{"compound": "AlB2-type titanium diboride", "space_group": "P6/mmm", "method": "DFT (PBEsol)", "elastic stiffness constant C33 [GPa]": 473.2, "elastic stiffness constant C44 [GPa]": 275.5, "free-carrier plasma energy in the c direction [eV]": 3.384, "directionally averaged resistivity–mean free path product [10⁻¹⁶ Ω m²]": 23.17, "in-plane ρλ product [10⁻¹⁶ Ω m²]": 21.38, "ρ0λ along c [10⁻¹⁶ Ω m²]": 27.84, "expt.": "C33 454.5 GPa (single crystal, 300 K, rectangular parallelepiped resonance), C44 250 GPa (single crystal)"}
{"compound": "NaYS2", "space_group": "R-3m", "method": "DFT (PBEsol)", "elastic stiffness constant C33 [GPa]": 68.95, "elastic stiffness constant C44 [GPa]": 26.67, "ν (Hill average)": 0.232, "polycrystalline longitudinal sound velocity [km s⁻¹]": 5.250, "polycrystalline transverse sound velocity [km s⁻¹]": 3.101, "θD from elastic constants [K]": 364.6}
{"compound": "indium oxyfluoride", "space_group": "R-3m", "method": "DFT (PBEsol)", "elastic stiffness constant C33 [GPa]": 184.0, "elastic stiffness constant C44 [GPa]": 79.42, "ν (Hill average)": 0.372, "polycrystalline longitudinal sound velocity [km s⁻¹]": 5.621, "polycrystalline transverse sound velocity [km s⁻¹]": 2.540, "θD from elastic constants [K]": 373.9}
{"compound": "silver aluminium sulfide", "space_group": "P3m1", "system": "+0.75% uniaxial strain along [0001]", "method": "DFT (PBEsol)", "elastic stiffness constant C33 [GPa]": 193.3, "elastic stiffness constant C44 [GPa]": 25.00, "energy difference ΔE with respect to the unstrained lattice [meV/atom]": 0.487, "tension-positive uniaxial stress [GPa]": 1.202, "ν (Hill average)": 0.314, "polycrystalline longitudinal sound velocity [km s⁻¹]": 5.412}
{"compound": "BaClI", "space_group": "P4/nmm", "method": "DFT (PBEsol)", "elastic stiffness constant C33 [GPa]": 49.60, "elastic stiffness constant C44 [GPa]": 13.00, "ν (Hill average)": 0.303, "polycrystalline longitudinal sound velocity [km s⁻¹]": 3.099, "polycrystalline transverse sound velocity [km s⁻¹]": 1.649, "θD from elastic constants [K]": 169.3}
{"compound": "WMoC", "space_group": "I-4m2", "method": "DFT (PBEsol)", "elastic stiffness constant C33 [GPa]": 519.0, "elastic stiffness constant C44 [GPa]": 160.8, "ν (Hill average)": 0.250, "polycrystalline longitudinal sound velocity [km s⁻¹]": 6.556, "polycrystalline transverse sound velocity [km s⁻¹]": 3.784, "θD from elastic constants [K]": 544.0}
{"compound": "AlB2-type zirconium diboride", "system": "at 10 GPa", "method": "DFT (LDA)", "elastic stiffness constant C33 [GPa]": 527.8, "elastic stiffness constant C44 [GPa]": 305.9, "ν (Hill average)": 0.150, "polycrystalline longitudinal sound velocity [km s⁻¹]": 10.07, "polycrystalline transverse sound velocity [km s⁻¹]": 6.463, "θD from elastic constants [K]": 996.0, "expt.": "ZrB2 (P6/mmm) at ambient pressure: C44 247.5 GPa (single crystal, 300 K), Debye temperature 585 K; ZrB2 (hexagonal, P6/mmm) at ambient pressure: C33 436 GPa, Poisson's ratio 0.15"}
{"compound": "zircon-type LuVO4", "space_group": "I41/amd", "method": "DFT (PBEsol)", "elastic stiffness constant C33 [GPa]": 317.3, "elastic stiffness constant C44 [GPa]": 46.51, "ν (Hill average)": 0.334, "polycrystalline longitudinal sound velocity [km s⁻¹]": 5.907, "polycrystalline transverse sound velocity [km s⁻¹]": 2.946, "θD from elastic constants [K]": 421.9}
{"compound": "Hf2TaWN2", "space_group": "P4mm", "method": "DFT (PBEsol)", "elastic stiffness constant C33 [GPa]": 151.5, "elastic stiffness constant C44 [GPa]": 53.96, "ν (Hill average)": 0.335, "polycrystalline longitudinal sound velocity [km s⁻¹]": 4.197, "polycrystalline transverse sound velocity [km s⁻¹]": 2.093, "θD from elastic constants [K]": 290.1}
{"compound": "silicon carbide", "space_group": "P-6m2", "method": "DFT (PBEsol)", "elastic stiffness constant C33 [GPa]": 532.0, "elastic stiffness constant C44 [GPa]": 103.0, "ν (Hill average)": 0.188, "polycrystalline longitudinal sound velocity [km s⁻¹]": 11.59, "polycrystalline transverse sound velocity [km s⁻¹]": 7.189, "θD from elastic constants [K]": 1064, "expt.": "SiC (3C, F-43m): Debye temperature 1200 K (quoted as acoustic-phonon Debye temperature, approximate); SiC (phase not stated): Poisson's ratio 0.16 (ceramic, hot-pressed), longitudinal speed of sound 12.021 km/s (ceramic, direct sintered, density 3.147 g/cm3, ultrasonic), transverse speed of sound 7.27 km/s (approximate)"}
{"compound": "NaIn2", "space_group": "P63/mmc", "method": "DFT (PBEsol)", "elastic stiffness constant C33 [GPa]": 24.93, "elastic stiffness constant C44 [GPa]": 8.26, "polarization-averaged intraband plasma energy [eV]": 5.765, "ωp (basal plane) [eV]": 4.272, "free-carrier plasma energy in the c direction [eV]": 7.950, "directionally averaged resistivity–mean free path product [10⁻¹⁶ Ω m²]": 14.75}
{"compound": "Hf2ZrNbN4", "space_group": "I-4m2", "method": "DFT (PBEsol)", "elastic stiffness constant C33 [GPa]": 645.4, "elastic stiffness constant C44 [GPa]": 116.6, "ν (Hill average)": 0.263, "polycrystalline longitudinal sound velocity [km s⁻¹]": 6.797, "polycrystalline transverse sound velocity [km s⁻¹]": 3.853, "θD from elastic constants [K]": 568.7}
{"compound": "HfTa2C3", "space_group": "P-3m1", "method": "DFT (PBEsol)", "elastic stiffness constant C33 [GPa]": 563.8, "elastic stiffness constant C44 [GPa]": 259.7, "polarization-averaged intraband plasma energy [eV]": 6.188, "ωp (basal plane) [eV]": 6.225, "free-carrier plasma energy in the c direction [eV]": 6.114, "directionally averaged resistivity–mean free path product [10⁻¹⁶ Ω m²]": 10.57}
{"compound": "D022 niobium trialuminide", "method": "DFT (PBEsol)", "elastic stiffness constant C33 [GPa]": 284.7, "elastic stiffness constant C44 [GPa]": 110.2, "highest Γ-point phonon frequency of the simulation cell [cm-1]": 396.1, "ν (Hill average)": 0.176, "polycrystalline longitudinal sound velocity [km s⁻¹]": 7.814, "polycrystalline transverse sound velocity [km s⁻¹]": 4.900}
{"compound": "BeZnSeTe", "space_group": "P3m1", "system": "-0.5% biaxial strain in the (0001) plane", "method": "DFT (PBEsol)", "elastic stiffness constant C33 [GPa]": 140.8, "elastic stiffness constant C44 [GPa]": 27.19, "energy difference ΔE with respect to the unstrained lattice [meV/atom]": 0.732, "mean in-plane stress σ∥ (positive = tensile) [GPa]": -0.742, "ν (Hill average)": 0.277, "polycrystalline longitudinal sound velocity [km s⁻¹]": 4.566}
{"compound": "reidite-type hafnium silicate", "method": "DFT (PBEsol)", "elastic stiffness constant C33 [GPa]": 369.1, "elastic stiffness constant C44 [GPa]": 101.6, "ν (Hill average)": 0.299, "polycrystalline longitudinal sound velocity [km s⁻¹]": 7.297, "polycrystalline transverse sound velocity [km s⁻¹]": 3.906, "θD from elastic constants [K]": 611.3}
{"compound": "tetragonal zinc fluoride", "method": "DFT (PBEsol)", "elastic stiffness constant C33 [GPa]": 199.3, "elastic stiffness constant C44 [GPa]": 34.64, "ν (Hill average)": 0.358, "expt.": "C33 192.2 GPa, C44 39.5 GPa, Poisson's ratio 0.341 (rutile, 298 K, Hill average of single-crystal constants, ultrasonic pulse)"}
{"compound": "cristobalite-type boron phosphate", "method": "DFT (PBEsol)", "elastic stiffness constant C33 [GPa]": 160.1, "elastic stiffness constant C44 [GPa]": 62.09, "ν (Hill average)": 0.110, "polycrystalline longitudinal sound velocity [km s⁻¹]": 7.041, "polycrystalline transverse sound velocity [km s⁻¹]": 4.660, "θD from elastic constants [K]": 689.9}
{"compound": "TaHf2C3", "space_group": "P-3m1", "method": "DFT (r2SCAN)", "elastic stiffness constant C33 [GPa]": 550.1, "elastic stiffness constant C44 [GPa]": 226.9, "polarization-averaged intraband plasma energy [eV]": 5.266, "ωp (basal plane) [eV]": 5.369, "free-carrier plasma energy in the c direction [eV]": 5.052, "directionally averaged resistivity–mean free path product [10⁻¹⁶ Ω m²]": 14.05}
{"compound": "α-germanium telluride", "system": "+1.5% biaxial strain in the (0001) plane", "method": "DFT (PBEsol)", "elastic stiffness constant C33 [GPa]": 55.10, "elastic stiffness constant C44 [GPa]": 25.47, "energy difference ΔE with respect to the unstrained lattice [meV/atom]": 3.589, "mean in-plane stress σ∥ (positive = tensile) [GPa]": 1.450, "ν (Hill average)": 0.236, "polycrystalline longitudinal sound velocity [km s⁻¹]": 3.498, "expt.": "unstrained GeTe (R3m): Poisson's ratio 0.27 (resonant ultrasound spectroscopy at room temperature), longitudinal speed of sound 3437 m/s"}
{"compound": "delafossite CuAlO2", "space_group": "R-3m", "system": "at 2 GPa", "method": "DFT (PBEsol)", "elastic stiffness constant C33 [GPa]": 602.9, "elastic stiffness constant C44 [GPa]": 36.96, "ν (Hill average)": 0.309, "polycrystalline longitudinal sound velocity [km s⁻¹]": 7.625, "polycrystalline transverse sound velocity [km s⁻¹]": 4.005, "θD from elastic constants [K]": 622.8}
{"compound": "LiYS2", "space_group": "R-3m", "method": "DFT (PBEsol)", "elastic stiffness constant C33 [GPa]": 77.51, "elastic stiffness constant C44 [GPa]": 24.65, "ν (Hill average)": 0.241, "polycrystalline longitudinal sound velocity [km s⁻¹]": 5.332, "polycrystalline transverse sound velocity [km s⁻¹]": 3.113, "θD from elastic constants [K]": 381.3}
{"compound": "Ti2HfC2N", "space_group": "I4mm", "method": "DFT (r2SCAN)", "elastic stiffness constant C33 [GPa]": 571.8, "elastic stiffness constant C44 [GPa]": 201.3, "polarization-averaged intraband plasma energy [eV]": 5.062, "ωp (basal plane) [eV]": 4.934, "free-carrier plasma energy in the c direction [eV]": 5.308, "directionally averaged resistivity–mean free path product [10⁻¹⁶ Ω m²]": 12.90}
{"compound": "hexagonal Li3Sb", "space_group": "P63/mmc", "method": "DFT (PBEsol)", "elastic stiffness constant C33 [GPa]": 76.50, "elastic stiffness constant C44 [GPa]": 16.31, "highest Γ-point phonon frequency of the simulation cell [cm-1]": 424.6, "ν (Hill average)": 0.172, "polycrystalline longitudinal sound velocity [km s⁻¹]": 4.537, "polycrystalline transverse sound velocity [km s⁻¹]": 2.856}
{"compound": "ZrNi2Si2", "space_group": "I4/mmm", "method": "DFT (PBEsol)", "elastic stiffness constant C33 [GPa]": 292.5, "elastic stiffness constant C44 [GPa]": 102.6, "ν (Hill average)": 0.296, "polycrystalline longitudinal sound velocity [km s⁻¹]": 6.784, "polycrystalline transverse sound velocity [km s⁻¹]": 3.651, "θD from elastic constants [K]": 510.6}
{"compound": "HfTi2CN2", "space_group": "P3m1", "method": "DFT (PBEsol)", "elastic stiffness constant C33 [GPa]": 499.0, "elastic stiffness constant C44 [GPa]": 208.1, "polarization-averaged intraband plasma energy [eV]": 5.910, "ωp (basal plane) [eV]": 6.077, "free-carrier plasma energy in the c direction [eV]": 5.561, "directionally averaged resistivity–mean free path product [10⁻¹⁶ Ω m²]": 9.141}
{"compound": "thallium gallium diselenide", "space_group": "I4/mcm", "method": "DFT (PBEsol)", "elastic stiffness constant C33 [GPa]": 92.01, "elastic stiffness constant C44 [GPa]": 14.86, "ν (Hill average)": 0.287, "polycrystalline longitudinal sound velocity [km s⁻¹]": 2.779, "polycrystalline transverse sound velocity [km s⁻¹]": 1.518, "θD from elastic constants [K]": 171.7}
{"compound": "Rb2PtC2", "space_group": "P-3m1", "method": "DFT (PBEsol)", "elastic stiffness constant C33 [GPa]": 326.8, "elastic stiffness constant C44 [GPa]": 5.33, "ν (Hill average)": 0.307}
{"compound": "wurtzite zinc telluride", "method": "DFT (PBEsol)", "elastic stiffness constant C33 [GPa]": 99.99, "elastic stiffness constant C44 [GPa]": 19.52, "ν (Hill average)": 0.297, "polycrystalline longitudinal sound velocity [km s⁻¹]": 3.782, "polycrystalline transverse sound velocity [km s⁻¹]": 2.034, "θD from elastic constants [K]": 222.8, "expt.": "ZnTe (F-43m): Poisson's ratio 0.3, longitudinal speed of sound 3.8 km/s (298 K); ZnTe (cubic, F-43m): Debye temperature 225 K (single crystal)"}
{"compound": "Al2TaRu3", "space_group": "P4/mmm", "method": "DFT (r2SCAN)", "elastic stiffness constant C33 [GPa]": 417.4, "elastic stiffness constant C44 [GPa]": 110.0, "polarization-averaged intraband plasma energy [eV]": 4.949, "ωp (basal plane) [eV]": 5.066, "free-carrier plasma energy in the c direction [eV]": 4.708, "directionally averaged resistivity–mean free path product [10⁻¹⁶ Ω m²]": 14.23}
{"compound": "calcium cyanamide", "space_group": "R-3m", "method": "DFT (LDA)", "elastic stiffness constant C33 [GPa]": 229.0, "elastic stiffness constant C44 [GPa]": 0.55, "ν (Hill average)": 0.425}
{"compound": "CdCN2", "space_group": "R-3m", "method": "DFT (PBEsol)", "elastic stiffness constant C33 [GPa]": 265.4, "elastic stiffness constant C44 [GPa]": 11.63, "ν (Hill average)": 0.386, "polycrystalline longitudinal sound velocity [km s⁻¹]": 5.199, "polycrystalline transverse sound velocity [km s⁻¹]": 2.241, "θD from elastic constants [K]": 319.7}